Computed values

crystal & symmetry & case & functional & result & expt. \\
\hline
As2TeO8 & C2/m & temperature: 300 & r2SCAN+rVV10 & κ_L,c(300 K) from DFT (r2SCAN) + phonon BTE 10.12 W/m·K & - \\
KTlSe & Pnma & - & r2SCAN+rVV10 & shear modulus 9 GPa; elastic modulus (E) 22 GPa & - \\
ZrNb₈ & P3̄1m & - & r2SCAN & bulk modulus B_0 159 GPa & - \\
SrCd₂As₂ & P3̄m1 & (011̄2) face & r2SCAN+rVV10 & surface energy per unit area 0.77 J/m^2 & - \\
Ti₂TaMoC₄ & P2/m & - & r2SCAN with the coupling to phonons & Sommerfeld constant γ from r2SCAN 11.18 mJ/(mol K²) & - \\
ZnGa₂SnN₄ & I4̄2m & temperature: 300, grain: 20 & Boltzmann equation in PET-MAD, on a structure that the potential relaxed and DFT didn't & orientationally averaged lattice thermal conductivity κ_lat with grain-boundary scattering (d = 20 nm, T = 300 K, ML potential, BTE) 10.45 W/m·K & - \\
SrMnO3 & Pm-3m & - & r2SCAN+U & bulk modulus B_0 189 GPa & SrMnO3 (4-layer polytype, P63/mmc): bulk modulus = 115.6 GPa (powder, synchrotron XRD in diamond anvil cell) \\
LiAu₄ & I4/m & - & phonons alone in r2SCAN, at 300 K & r2SCAN electron mean free path at 300 K 18.4 nm & - \\
Cu₂Ti₃Nb₂O₁₂ & P2₁/c & - & HSE06 & static relative permittivity 20.3 & - \\
AlBN2 & P-4m2 & - & HSE06 & volume 8.0 A^3/atom & - \\
ZnAl₃ & Pm3̄m & (111) face & r2SCAN & surface energy per unit area 0.83 J/m^2 & - \\
InCrS3 & R-3 & temperature: 300, mass of: In, mass: 52.0 & Boltzmann equation in r2SCAN, with In's mass set to 52 & r²SCAN BTE mode-averaged phonon linewidth normalized by frequency at 300 K with mass substitution on one element 1.32 %; relative coherence contribution to the lattice thermal conductivity at 300 K (BTE, r2SCAN, one element's mass changed) 3.67 %; r2SCAN BTE 4ph share of heat-carrying phonon scattering at T = 300 K with mass substitution on one element 5.3 %; κ-weighted median phonon MFP at 300 K with mass substitution on one element (Boltzmann transport, r2SCAN meta-GGA) 51.3 nm & - \\
Mg₂Mn(CN₂)₃ & P6₃/mcm & - & r2SCAN & E_f -0.60 eV per atom & - \\
Al2SnO5 & Cm & - & HSEsol & magnetization M 0.00 μB/atom & - \\
CsAsS & C2/m & (110) face & r2SCAN+rVV10 & surface energy per unit area 0.16 J/m^2 & - \\
BaGa(BO₃)F₂ & P6₃/m & temperature: 300 & Boltzmann equation in PET-MAD, on a structure that the potential relaxed and DFT didn't & relative coherence contribution to the lattice thermal conductivity at 300 K (BTE, machine-learned potential) 8.00 %; four-phonon scattering fraction for heat-carrying phonons at 300 K (BTE, MLIP) 10.0 %; mean free path above which phonons carry half of the heat at 300 K (Boltzmann transport, machine-learned potential) 17.3 nm; a-axis lattice thermal conductivity at 300 K (BTE, machine-learned potential) 2.42 W/m·K; κ_lat along the b axis at 300 K from the phonon Boltzmann equation with a machine-learned potential 2.42 W/m·K; κ_L along c at 300 K (MLIP-BTE) 2.53 W/m·K & - \\
InGa2AlBi2Sb2 & Fmm2 & (112) surface & r2SCAN & surface energy per unit area 0.46 J/m^2 & - \\
KBeSb & P6₃/mmc & (0001) face & r2SCAN & ionization potential (IP) 0.94 eV & - \\
Pt₂TiO₆ & Pnnm & - & r2SCAN+U & shear modulus 105 GPa; elastic modulus (E) 274 GPa & - \\
ZnAl4ON4 & Cmc21 & - & r2SCAN & volume 10.6 A^3/atom & - \\
VO(AsO₄) & P4/n & - & the Bethe-Salpeter equation (on r2SCAN's bands) & E_b^BSE (lowest singlet exciton) 1.293 eV; energy of the first non-dark singlet exciton relative to the lowest singlet 0.000 meV; exciton singlet–triplet splitting 463.7 meV & - \\
B20 MnSi & - & - & PBEsol & volume 11.2 A^3/atom & volume = 11.82 Å³/atom (diffraction) \\
scheelite-type SrMoO₄ & I4₁/a & - & MPB, on r2SCAN with the gap of HSE06 & shortest wavelength with anomalous dispersion in a waveguide 638 nm & - \\
Cu₇Ni₂Te₁₂ & P3̄1m & - & phonons alone in r2SCAN, at 300 K & r2SCAN electron mean free path at 300 K 2.0 nm & - \\
CdO₂ & Pnnm & - & LDA & magnetization M 0.00 μB/atom & - \\
Pb₄TiSn₂TeO₁₃ & P2₁ & - & r2SCANh & volume 13.8 A^3/atom & - \\
NaSrTa2O6 & R-3 & - & PBEsol & E_f -2.86 eV per atom & - \\
Mg5CdS6 & C2/m & (131) surface & r2SCAN & surface energy per unit area 0.47 J/m^2 & - \\
NaZnSb & Pnma & - & r2SCAN & volume 23.4 A^3/atom & NaZnSb (P4/nmm): volume = 24.61 Å³/atom (diffraction) \\
Be₂Ge₃O₈ & Pmn2₁ & - & r2SCAN & bulk modulus B_0 220 GPa & - \\
Sc₄GaGe₃O₄ & P4̄2m & - & r2SCAN & theoretical density 4.69 g/cm^3; ΔE vs. competing phases 97 meV/atom; cohesive energy per atom 5.75 eV per atom; DOS at the Fermi level 0.19 per eV per atom & - \\
Mn₅TiO₁₂ & C2/m & - & HSE06 & highest magnetic moment on any atom 2.54 μ_B; saturation magnetic polarisation J_s 0.00 T; energy by which FM order is favored over the best competing order -21 meV per magnetic atom & - \\